Computed values

ordered Ba0.5Sr0.5Al4 (C2/m, #12), neutral Al vacancy (site 1 of 3), relative to the pure elements, supercell of 30 atoms by PET-OMat-S (machine-learned potential) => E_f 1.04 eV
ordered Sn0.25Ge0.5625Si0.1875 (P3m1, #156) by DFT-PBEsol => lattice parameter a 4.131 Å, c 27.13 Å
MgSnO2 (Pm, #6), neutral O vacancy (site 4 of 6), relative to the pure elements, supercell of 24 atoms by rev-vdW-DF2 => E_f 4.23 eV
α-GeSe (Pnma), sheet, 3 layers by rev-vdW-DF2 => electron affinity (EA) 3.82 eV [experiment: GeSe (Pnma): electron affinity = 4.27 eV (ionisation energy less the band gap)]
fcc palladium, (1 1 1)-oriented surface, 13.4 Å thick layer by DFT-PBEsol => average nearest-neighbor distance 2.734 Å, z_max − z_min of the slab's atomic positions 11.18 Å, closest atom–atom distance 2.732 Å
LaYAl2O6 (R32, #155), Hf atom occupying an Y lattice site, on 1 of 4 sublattice sites by DFT-HSE06 => computed widest band gap in the vicinity of the Fermi level 5.420 eV, computed energy gap between occupied and unoccupied states 0.345 eV, total spin moment m_s of the cell 0.999 Bohr magnetons, maximum local spin moment 0.637 Bohr magnetons
SnSSe, neutral Se antisite on the S site (site 2 of 3) in a sheet, simulation box of 27 atoms by DFT-HSE06 (remark: doubtful) => ionisation energy 6.58 eV
aluminum (Fm-3m, #225), (0 0 1)-oriented surface, 10.0 Å thick layer by DFT (LDA) => E_vac − E_F 4.43 eV [experiment: work function = 4.41 eV (fcc, (001) face)]
GaAlO3 (R32, #155), neutral Ga vacancy, relative to the pure elements, supercell of 40 atoms by DFT-r2SCAN (remark: doubtful: it includes the strain energy of another functional's geometry) => E_f 9.44 eV
niobium monocarbide, thin (0001)-oriented layer, approximately 9 Å thick, with Al on the outermost Nb sites by WC => computed VBM–CBM gap 0.00 eV
KNaTe (Pnma, #62), (0 0 1)-oriented surface, 18.5 Å thick layer by HSE06@PBE => electron affinity (EA) 1.47 eV
LaRu2P2 (I4/mmm, #139), (1 0 0)-oriented surface, 8.1 Å thick layer by DFT-PBE => DOS within ~0.2 eV of E_F 0.683 states/eV per atom
InAlPSb (R3m) by DFT-PBE => lattice parameter a 4.312 Å, c 20.99 Å
ordered Hf0.5Ti0.5O2 (I-4m2, #119), (1 0 0)-oriented surface, 3.9 Å thick layer by HSE03 => computed VBM–CBM gap 5.09 eV [experiment: Hf0.5Ti0.5O2 (orthorhombic, Pbcn): optical gap = 3.42 eV (nanostructure, nanocrystalline sputtered film, allowed indirect transition, optical transmission)]
CoPtGeSi (Pmc2_1, #26), (0 1 0)-oriented surface, 6.0 Å thick layer by DFT (LDA) => DOS within ~0.2 eV of E_F 0.566 states/eV per atom
FeB-type MnB (Pnma), (001) surface, 8.2 Å film by DFT-PBE => E_vac − E_F 4.81 eV